Computed values

We ran r²SCAN on K3Cu3W2S7 [P2_1] and found that its volume is 26.4 Å3/atom.

When ordered Mg0.25Zn0.75Te [P-43m] is calculated with r2SCAN+rVV10, the volume is 29.4 Å3/atom.

We ran r2SCAN+rVV10 on SrSc2S4 [Pnma] and found that its volume is 21.5 Å3/atom. Experiment gives it a volume of 21.44 Å³/atom (diffraction).

When AgSbS [Pnma] is calculated with r2SCAN+rVV10, the volume is 26.6 Å3/atom.